DFT (LDA) predicts that L21 ScNi₂Sn has a volume of 14.2 Å³ per atom. Experiment gives it a volume of 15.10 Å³/atom (diffraction).
AM05 gives CuAu-type InGaP₂ ((001) biaxial strain, ε = +1%) a volume of 22.9 Å³ per atom.
DFT-PBEsol predicts that dolomite CaMgC₂O₆ (#148) has a volume of 10.6 Å³ per atom. In experiments on it, the volume is 10.67 Å³/atom (297 K, diffraction).
DFT-PBEsol predicts that Be (#194) has a volume of 7.8 Å³ per atom. When it is measured, the volume is 8.11 Å³/atom (diffraction).
EAM (force field) gives TaW₂Mo (#47) a volume of 16.3 Å³ per atom.
MACE-MPA-0 (machine-learned potential) predicts that TaRhAl₂ (#123) has a volume of 15.2 Å³ per atom.
DFT-PBEsol predicts that In₃AlSb₄ (#115) has a volume of 33.2 Å³ per atom.
PET-OMAD-S (machine-learned potential) gives L12 Pd₃Ti a volume of 14.5 Å³ per atom. Measurements on it find a volume of 13.94 Å³/atom (diffraction).
PET-OMat-S (machine-learned potential) gives CaGe (Cmcm) a volume of 25.1 Å³ per atom.
revPBE gives WGeSi (#107) a volume of 14.7 Å³ per atom.
PET-OMAD-S (machine-learned potential) gives LaIn₃ (#221) (ε_[110] = +1.5%, uniaxial) a volume of 26.1 Å³ per atom.
DFT-r2SCAN predicts that TaMo₂CN₂ (#156) has a volume of 10.4 Å³ per atom.
DFT-PBEsol gives B1 PbTe (at 3 gigapascals) a volume of 31.5 Å³ per atom. When PbTe (Fm-3m) at ambient pressure is measured, the volume is 33.60 Å³/atom (diffraction).
revPBE+D3(BJ) predicts that CaSi₂Ge₂ (#164) has a volume of 20.0 Å³ per atom.
rigid-ion Morse (force field) predicts that cassiterite (SnO₂) ((001) biaxial strain, ε = -3%) has a volume of 11.5 Å³ per atom. Experimentally, unstrained SnO2 (P42/mnm) has a volume of 11.92 Å³/atom (diffraction).
DFT-r2SCAN gives TaWMoC2 (R3m) a volume of 12.0 Å³ per atom.